Simulation summary

According to r2SCAN, CdNiO2 in Pmmm has a ΔEf of -1.0 eV per atom.

At the PBEsol level, CuFeS2 in P-4m2 (remark: doubtful) shows a ΔEf of -0.3 eV per atom. In the lab, CuFeS2 (I-42d) shows a formation enthalpy of -194 kJ/mol (at 298.15 K, from equilibrium measurements).